Computed values

When B2 WMo in Pm-3m is calculated with GGA-PBEsol, the density of states within about 0.2 eV of the Fermi level is 0.520 states/eV per atom, the mean Fermi velocity is 6.401 10⁵ m/s, the Drude plasma energy (mean over directions) is 7.675 eV and the resistivity times mean free path, ρλ (mean over directions) is 6.981 10⁻¹⁶ Ω m².
We ran GLLB-SC on Ge2N4Si in P2_1/m (at 12 GPa) and found that its theoretical band gap is 5.40 eV.
We ran GFN1-xTB (tight binding) on wurtzite indium arsenide in P6_3mc and found that its shear modulus (Hill average) is 14.37 GPa, its Young's modulus (Hill average) is 39.53 GPa, its elastic constant C11 is 72.54 GPa, its elastic constant C12 is 45.31 GPa, its elastic constant C13 is 37.74 GPa and its elastic constant C33 is 90.93 GPa. As measured, InAs (F-43m) has a shear modulus of 29.5 GPa (isotropic average of measured elastic constants) and a Young's modulus of 76 GPa (polycrystal).
We ran r²SCAN on lanthanum ferrite in R3m (remark: doubtful) and found that its hole mass (harmonic mean over directions) is 0.695 m_e.
We ran MACE-MPA-0+D3(BJ) (machine-learned potential) on CdMgS5Zn3 in R3m and found that its bulk modulus is 69 GPa.
We ran GGA-PBEsol on MoCo2 in Fd-3m (on the lattice of NbCo2) and found that its mean distance to the nearest neighbour is 2.481 Å and its mean distance from the Mo site to its 16 nearest neighbours is 2.782 Å.
We ran HSE06@PBE on w-boron nitride (ε_[11-20] = +2%, uniaxial) and found that its theoretical smallest direct gap is 9.725 eV. Experiment gives BN (hexagonal (h-BN), P63/mmc) a smallest direct gap of 6.45 eV (film, doped, 300 K, photocurrent excitation spectroscopy).
When FeMn2Ni12Pd in Pmmm is calculated with GGA-PBEsol, the density is 9.258 g/cm³, the mean distance to the nearest neighbour is 2.463 Å, the lattice constant a is 3.506 Å, the lattice constant b is 7.060 Å, the lattice constant c is 7.076 Å and the mean distance from the Pd site to its 12 nearest neighbours is 2.527 Å.
We ran GGA-PBE on C12LiZn in P6/mmm (remark: without LO-TO splitting) and found that its top optical phonon is 1387 cm-1.
When GaLuO3 in R3c is calculated with MACE-MPA-0 (machine-learned potential), the energy of formation is -2.87 eV/atom.
When Fe2Ni3Pd2Pt in Pmm2 is calculated with r²SCAN, the net moment is 1.26 μB/atom.
We ran GGA-PBEsol on C3GeO8 in C2 (ε_[100] = +2%, uniaxial) and found that its mean electron mass is 0.87 m_e.
We ran PBE+D3(BJ) on hcp silver ((0001) in-plane biaxial strain of -1.2%) (remark: doubtful) and found that its energy relative to the unstrained cell is 3.226 meV/atom.
We ran GFN1-xTB (tight binding) on Co2NiSi6 in I4/mmm ((001) in-plane biaxial strain of +2.4%) (remark: without LO-TO splitting) and found that its top optical phonon is 365 cm-1.
When zinc-blende SiGe in F-43m is calculated with GGA-PBEsol, the shear modulus (Hill average) is 55.75 GPa, the Young's modulus (Hill average) is 136.0 GPa, the elastic constant C11 is 136.3 GPa, the elastic constant C12 is 53.21 GPa and the elastic constant C44 is 67.90 GPa.
When Co6Fe2NiSi3 in I4/mmm (ε_[100] = -1%, uniaxial) is calculated with MACE-MPA-0 (machine-learned potential), the energy relative to the unstrained cell is 0.581 meV/atom and the uniaxial stress, positive in tension is -1.602 GPa.
We ran GGA-PBE on Mg4S2SeTe in P3m1 (-4.5% biaxial strain in the (0001) plane) and found that its lowest optical phonon at the zone centre (negative if imaginary) is 30.20 cm⁻¹.
We ran GGA-PBEsol on Ge3Si3N8 in P-6 and found that its mean electron mass is 0.36 m_e.
We ran SevenNet-l3i5 (machine-learned potential) on NbO8TiV2 in Pmmm (ε = +1.6% along [100], all other strain components zero) and found that its energy relative to the unstrained cell is 3.244 meV/atom and its uniaxial stress, positive in tension is 5.829 GPa.
When Co2KO4Rb2 in Fdd2 is calculated with PBE+U, the lattice constant a is 6.174 Å, the lattice constant b is 11.63 Å and the lattice constant c is 17.05 Å.
When MoN2W in Pmm2 (ε = +2% along [100], all other strain components zero) is calculated with revTPSS, the theoretical band gap is 0.00 eV.
When Sr2CaTi2O7 in I4mm is calculated with GGA-PBE, the lowest optical phonon at the zone centre (negative if imaginary) is -75.77 cm⁻¹ and the mean electronic relative permittivity is 5.458.
When rorisite (CaClF) is calculated with revPBE (remark: doubtful), the hole mass (harmonic mean over directions) is 6.603 m_e.
We ran r²SCAN on chromium vanadate in Pmn2_1 (at the lattice parameters of CrNbO4) and found that its density of states within about 0.4 eV of the Fermi level is 0.411 states/eV per atom, its spin polarisation near the Fermi level is 99.97 % and its largest spin moment on one atom is 2.028 μB. As measured, unstrained CrVO4 (Cmcm) has an ordered moment of 2.1 μB (powder, for Cr, 4.2 K, low-resolution neutron diffraction).
When Ge2ZrO6 in Immm is calculated with GGA-PBE, the volume is 10.4 Å³/atom.
We ran vdW-DF on GeO4Sn3 in Cm and found that its theoretical smallest direct gap is 1.817 eV.
When AlGaIn3N8Y3 in Cm (ε_[001] = +1.2%, uniaxial) is calculated with LDA, the lattice constant a is 21.04 Å, the lattice constant b is 3.239 Å, the lattice constant c is 5.720 Å, the density is 7.021 g/cm³, the mean distance to the nearest neighbour is 2.222 Å and the shortest distance from Al to its first shell of neighbours is 2.044 Å.
When gallium niobate in Cmmm is calculated with mBJ, the hole mass (harmonic mean over directions) is 2.036 m_e.
We ran RPBE on aluminum antimonide (+4.5% (111) biaxial strain, out-of-plane dimension fixed) and found that its energy relative to the unstrained cell is 40.66 meV/atom and its mean in-plane stress, positive in tension is 4.219 GPa.
When a 2D sheet of BiSbTe3 (ε_biax = +1.6% in plane) is calculated with PBE0@PBE, the theoretical band gap is 1.60 eV.
When L12 Pd3Sc is calculated with PET-OMAD-S (machine-learned potential), the energy of formation is -0.86 eV/atom.
When Cd2S5Se3Zn6 in P3m1 ((11-20) in-plane biaxial strain of +0.5%) is calculated with GGA-PBEsol, the volume is 21.8 Å³/atom.